Simulation summary

* Na3Y3B4O12 (space group No. 186): DFT-r2SCAN (remark: without LO-TO splitting) highest zone-center phonon 1400 cm⁻¹
* SiSe2 (space group No. 14): r2SCAN+rVV10 (remark: without LO-TO splitting) highest zone-center phonon 494 cm⁻¹; vs experiment: SiSe2 (bulk chain structure of edge-sharing tetrahedra, Ibam): highest zone-centre phonon 515 cm⁻¹ (Raman)
* Nb3HfO6 (space group No. 148): DFT-r2SCAN (remark: without LO-TO splitting) highest zone-center phonon 789 cm⁻¹
* InRhO3 (space group Pnma): DFT-r2SCAN (remark: without LO-TO splitting) highest zone-center phonon 653 cm⁻¹
* GaNdBaO4 (space group No. 19): DFT-r2SCAN (remark: without LO-TO splitting) highest zone-center phonon 706 cm⁻¹
* SnAg2SiS4 (space group No. 31): DFT-r2SCAN (remark: without LO-TO splitting) highest zone-center phonon 523 cm⁻¹
* Sr6ScCrB6O18 (space group No. 148): r2SCAN+U (remark: without LO-TO splitting) highest zone-center phonon 1316 cm⁻¹
* TiS3 (space group No. 63): r2SCAN+rVV10 (remark: without LO-TO splitting) highest zone-center phonon 569 cm⁻¹; vs experiment: TiS3 (monoclinic, P21/m): highest zone-centre phonon 556 cm⁻¹ (300 K, Raman spectroscopy)
* CrNa2F4 (space group No. 14): r2SCAN+U (remark: without LO-TO splitting) highest zone-center phonon 522 cm⁻¹
* ZnS2O6F2 (space group No. 147): r2SCAN+rVV10 (remark: without LO-TO splitting) highest zone-center phonon 1245 cm⁻¹
* Ag2BaGeTe3Se (space group No. 1): r2SCAN+rVV10 (remark: without LO-TO splitting) highest zone-center phonon 260 cm⁻¹
* BiIrP (space group No. 14): DFT-r2SCAN (remark: without LO-TO splitting) highest zone-center phonon 454 cm⁻¹
* AuBi5Na2O11 (space group No. 127): DFT-r2SCAN (remark: has imaginary modes; without LO-TO splitting) highest zone-center phonon 959 cm⁻¹
* TiGdNaO4 (space group No. 57): DFT-r2SCAN (remark: has imaginary modes; without LO-TO splitting) highest zone-center phonon 909 cm⁻¹
* Cu2LiAsS4 (space group No. 121): DFT-r2SCAN (remark: without LO-TO splitting) highest zone-center phonon 371 cm⁻¹
* MnNaCl3 (space group No. 148): r2SCAN+U (remark: without LO-TO splitting) highest zone-center phonon 242 cm⁻¹
* CaRuO3 (space group Cmcm): DFT-r2SCAN (remark: without LO-TO splitting) highest zone-center phonon 728 cm⁻¹
* BaSr3F8 (space group Pm-3m): DFT-r2SCAN (remark: without LO-TO splitting) highest zone-center phonon 357 cm⁻¹
* Mn3O4 (space group I41/amd): r2SCAN+U (remark: without LO-TO splitting) highest zone-center phonon 642 cm⁻¹; vs experiment: highest zone-centre phonon 660 cm⁻¹ (tetragonal spinel, single crystal, 300 K, Raman scattering)
* BeHg2Te3 (space group No. 36): r2SCAN+rVV10 (remark: without LO-TO splitting) highest zone-center phonon 444 cm⁻¹
* TiRhAs (space group Pnma): DFT-r2SCAN (remark: without LO-TO splitting) highest zone-center phonon 309 cm⁻¹
* VIn2MgO6 (space group No. 1): r2SCAN+U (remark: without LO-TO splitting) highest zone-center phonon 686 cm⁻¹
* V3Se4 (space group No. 12): DFT-r2SCAN (remark: without LO-TO splitting) highest zone-center phonon 286 cm⁻¹
* YSc3(BO3)4 (space group R32): DFT-r2SCAN (remark: without LO-TO splitting) highest zone-center phonon 1288 cm⁻¹